Simulation summary

La2Al2SeS3 (space group Cm, monoclinic) by HSE06 => cell volume per atom 23 Å³/atom
Ba2BiTaO6 (space group C2/m, monoclinic) by LDA => cell volume per atom 15 Å³/atom
YAlCO (space group R-3m, rhombohedral) by MACE-MPA-0 (machine-learned potential) => cell volume per atom 14 Å³/atom
CuAlSe2 (space group Pm, monoclinic), at 0.5 GPa by LDA => cell volume per atom 20 Å³/atom [measured: CuAlSe2 (I-42d) at ambient pressure: volume = 21.54 Å³/atom (diffraction)]
AgHg2AlS4 (space group I-42m, tetragonal) by HSE06 => cell volume per atom 24 Å³/atom
LiAuP2 (space group Cm, monoclinic) by PBEsol+D3(BJ) (remark: doubtful: this method may have relaxed the cell to another structure than the given one) => cell volume per atom 16 Å³/atom
CsKLi2Te2 (space group P4mm, tetragonal) by rev-vdW-DF2 => cell volume per atom 33 Å³/atom
TiPt2Ni (space group P4/mmm) by SevenNet-l3i5 (machine-learned potential) => cell volume per atom 14 Å³/atom
TaNbCN (space group P-6m2, hexagonal) by optB88-vdW => cell volume per atom 11 Å³/atom
CuAgSn (space group P4/nmm, tetragonal) by r²SCAN+rVV10 => cell volume per atom 19 Å³/atom
Ba2NH (space group P-3m1, trigonal) by PBEsol => cell volume per atom 22 Å³/atom [measured: Ba2NH (R-3m): volume = 23.97 Å³/atom (293 K, diffraction)]
MgLiCuSnS4 (space group I-4, tetragonal) by MACE-MPA-0 (machine-learned potential) => cell volume per atom 22 Å³/atom
Sc4As3Te (space group Cmmm, orthorhombic) by PBEsol => cell volume per atom 21 Å³/atom
chalcopyrite CuGaSe2, +0.5% biaxial strain in the (100) plane by PET-OMat-S (machine-learned potential) => cell volume per atom 23 Å³/atom [measured: unstrained CuGaSe2 (I-42d): volume = 21.76 Å³/atom (293 K, diffraction)]
Ag2Ga2S3Te (space group C2), +1.5% biaxial strain in the (010) plane by OFR2 => cell volume per atom 23 Å³/atom
CsScGeBr6 (space group P312, trigonal), at 4 GPa by MS2 => cell volume per atom 32 Å³/atom
Sn6SiC (space group P3m1, trigonal) by GFN1-xTB (tight binding) => cell volume per atom 26 Å³/atom
Li3ReO4 (space group I-42m, tetragonal) by r2SCAN => cell volume per atom 11 Å³/atom
InHgF3 (space group Pm-3m, cubic) by HSE06 => cell volume per atom 19 Å³/atom
Ni2Pt2Al (space group C2/m, monoclinic) by r²SCAN+rVV10 => cell volume per atom 13 Å³/atom
RbCdTlCl6 (space group P312, trigonal) by PBEsol => cell volume per atom 32 Å³/atom
Zr2NbCo2 (space group Immm, orthorhombic), +1.2% biaxial strain in the (001) plane by r2SCAN => cell volume per atom 17 Å³/atom
AlB4N5 (space group I-4m2), at 2.5 GPa by PET-MAD-S 1.6 (machine-learned potential) => cell volume per atom 7 Å³/atom
ordered Al0.5Ga0.5P (space group Pmn2_1, orthorhombic) by MACE-MPA-0 (machine-learned potential) => cell volume per atom 22 Å³/atom